Calculated properties

Formula, Case, Functional, Cell volume per atom [Å3/atom], experimental value
pyrochlore-type In₂O₇Si₂, ε_biax = +2% in the (001) plane, MACE-MPA-0+D3(BJ) (machine-learned potential), 10.0, "unstrained In2O7Si2 (C2/m): volume 11.89 Å³/atom (300 K, diffraction)"